Simulation summary

HSE06 predicts that CuTlTe2 [I-42d, No. 122] (-1.5% (001) biaxial strain) has a V/N of 31 Å³/atom. GGA-PBEsol predicts that barium tritelluride [P-421m, No. 113] (remark: doubtful: the cells may differ in a second way, such as a distortion that only some of them made, so their differences needn't come from the stated change) has a calculated band gap of 0.7 eV. GGA-PBEsol predicts that BaMnSO [P21/m, No. 11] (remark: doubtful: two programs disagree under PBEsol) has a highest spin magnetic moment among all atomic sites of 3.436 μ_B. r²SCAN gives CdHOBr [P63mc, No. 186] (+3% (0001) biaxial strain) a static relative permittivity of 10. r²SCAN predicts that Zn3Cd3SeTe5 [P3m1, No. 156] (remark: without LO-TO splitting) has a highest-frequency Γ mode without LO–TO splitting of 198 cm⁻¹. HSE06 predicts that Mn2FeSi [P4/mmm, No. 123] (same cell size and shape as Mn2FeZn) (remark: doubtful: it relaxed to a cell whose proportions differ from the given one's by over 8%; without LO-TO splitting) has a highest-frequency Γ mode without LO–TO splitting of 261 cm⁻¹. N12 predicts that Ga5PAs3Sb [R3m, No. 160] (+2.25% axial strain in the [11-20] direction) (remark: without LO-TO splitting) has a highest-frequency Γ mode without LO–TO splitting of 353 cm⁻¹. LDA gives AlGaO2Cl2 [Pmm2, No. 25] an orientationally averaged effective hole mass (harmonic average) of 1.978 m₀, a Hill-averaged shear modulus G_H of 38.50 GPa, a Hill Young's modulus E_H of 94.42 GPa and a Hill-averaged Poisson ratio of 0.226. GGA-PBEsol predicts that Sn6Si3Ge [R3m] (at 3 GPa) (remark: without LO-TO splitting) has a highest-frequency Γ mode without LO–TO splitting of 376 cm⁻¹. PET-OMat-S (machine-learned potential) predicts that YCo4Sn [Cmmm, No. 65] has a Debye temperature from elastic wave velocities of 332.8 K. r²SCAN predicts that hexagonal zirconium(II) oxide [P-62m, No. 189] has a V/N of 13 Å³/atom. When ZrO (Fm-3m) is measured, the volume is 12.33 Å³/atom (diffraction). PET-OMat-S (machine-learned potential) predicts that WIr2Ga [P4/mmm, No. 123] has a Hill-averaged shear modulus G_H of 114.9 GPa, a Hill Young's modulus E_H of 299.5 GPa, an elastic tensor component C11 of 491.8 GPa, an elastic tensor component C12 of 127.0 GPa, an elastic tensor component C13 of 176.0 GPa and an elastic tensor component C33 of 356.2 GPa. HSE06 predicts that TiNb2Mo3 [Cmm2] (+2.4% biaxial strain in the (100) plane) has a mean density of states in a window of roughly ±0.2 eV centred on E_F of 0.803 states/eV per atom, an energy relative to the unstrained structure of 20.93 meV atom⁻¹ and a mean in-plane normal stress in the tension-positive convention of 8.218 GPa. B3PW91 gives CaMnCr4Se8 [F-43m] a highest spin magnetic moment among all atomic sites of 4.448 μ_B. HSEsol predicts that barium metal [Im-3m, No. 229] (+1.5% (001) biaxial strain) has a V/N of 64 Å³/atom. Experiment gives unstrained Ba (Im-3m) a volume of 62.50 Å³/atom (5 K, diffraction). r²SCAN gives Cs2PbMnBr6 [P-3m1, No. 164] an electron effective mass m* of 1.22 m₀.